| Formula | Symmetry | System | Functional | Remark | Result | measured |
|---|---|---|---|---|---|---|
| VZn2 | P6/mmm | (10-11) surface | r2SCAN+D4 | - | γ_surf 1.68 J m⁻² | - |
| TiNbNi2 | Pm | - | r2SCAN meta-GGA | - | volume 13.6 Å3/atom | - |
| LiZn3Ti2V2N8 | P-4 | - | r2SCAN meta-GGA | the magnetic order is undecided | maximum local magnetic moment 0.23 μ_B; Js 0.05 T; absolute value of the spin polarization at EF 68 % | - |
| Hg5W18O54 | Cm | - | HSE06 hybrid DFT | - | formation energy per atom -1.95 eV per atom | - |
| PtSnO3(CO3) | P1 | - | r2SCAN+rVV10 | - | magnetic moment 0.00 Bohr magnetons per atom | - |
| β-SeO2 | - | - | r2SCAN+rVV10 | - | volume 13.9 Å3/atom | SeO2 (P42/mbc): volume 14.58 Å³/atom (139 K, diffraction) |
| Nb2Ni3P4 | P2/m | - | r2SCAN+rVV10 | - | volume 14.3 Å3/atom | - |
| TaFe7C(1 3 0) surface | Cmmm | - | r2SCAN meta-GGA | - | γ_surf 2.31 J m⁻² | - |
| AgGaSiO5 | P4/nmm | - | r2SCAN meta-GGA | - | formation energy per atom -1.52 eV per atom | - |
| FeCo4SiB2(1 0 2) surface | I4/mcm | - | r2SCAN meta-GGA | - | γ_surf 2.06 J m⁻² | - |
| Mg2NbN3 | Amm2 | - | r2SCAN meta-GGA | - | bulk elastic modulus 78 GPa | - |
| B2 ScIr | Pm-3m | - | derived from VASP (r2SCAN) and from the RPA on formation and cohesion (on r2SCAN's orbitals) | - | formation energy difference (RPA − DFT) 0.04 eV per atom | - |